Calculated properties

Experimentally, unstrained ScNbO4 (monoclinic wolframite-type, P2/c) has a band gap of 4.8 eV (powder, UV-vis diffuse reflectance). When scandium orthoniobate (space group Pmn2$_1$) (uniaxial strain ε = -2% along [001]) is calculated with PBEsol, the theoretical band gap is 2.5 eV.